Calculated properties

| compound | space group | system | experimental value | functional | result |
|---|---|---|---|---|---|
| Ba3Ru2O10 | Cm | - | - | DFT (r2SCAN) | mass density 4.71 g/cm^3; ΔE vs. competing phases 42 meV atom⁻¹; cohesive energy of the solid 5.00 eV/atom |
| LiMnCu6 | Fm-3m | - | - | DFT (r2SCAN) | ΔEf -0.01 eV/atom |
| MgO | P6_3/mmc | - | MgO (Fm-3m): volume = 9.28 Å³/atom (77 K, diffraction) | DFT (r2SCAN) | volume per atom 9.3 Å^3/atom |
| Ag2CuO4 | P-1 | - | - | Meep, on r2SCAN+U with the gap of HSE06 | ER of the wire-grid polarizer (WGP) at 365 nm 19.5 dB; wire-grid transmission for the passed polarisation at 365 nm 69 % |
| diamond cubic Si | Fd-3m | - | smallest direct gap = 3.4 eV (300 K), density = 2.33 g/cm³ (bulk) | hybrid DFT (HSE06) | theoretical smallest direct band-gap energy Eg,dir 3.31 eV; mass density 2.32 g/cm^3; ΔE vs. competing phases 0 meV atom⁻¹ |
| MoSiN4 | R3m | - | - | DFT (r2SCAN) | mass density 5.81 g/cm^3; ΔE vs. competing phases 331 meV atom⁻¹; cohesive energy of the solid 5.32 eV/atom |
| Cs2ZnTe2 | Ibam | - | - | hybrid DFT (HSE06) | volume per atom 43.8 Å^3/atom |
| HgAsP | P41212 | - | - | hybrid DFT (HSE06) | theoretical smallest direct band-gap energy Eg,dir 1.44 eV; mass density 6.71 g/cm^3; ΔE vs. competing phases 28 meV atom⁻¹ |
| Ta2Os3IrZn2 | P4/mmm | - | - | r2SCAN, with independent particles | extinction coefficient κ of the film at a wavelength of 365 nm 3.15; Re(ñ) of the film at 365 nm 3.66 |
| TaOBr3 | P4_2/mnm | - | - | r2SCAN+rVV10 | B0 27 GPa |
| Ti3TlN(111) surface | Pm-3m | - | - | DFT (LDA) | surface energy per unit area 2.21 J/m^2 |
| Hf2Ni2Sn(210) surface | P4_2/mnm | spin-paired calculation | - | DFT (r2SCAN) | surface energy per unit area 1.98 J/m^2 |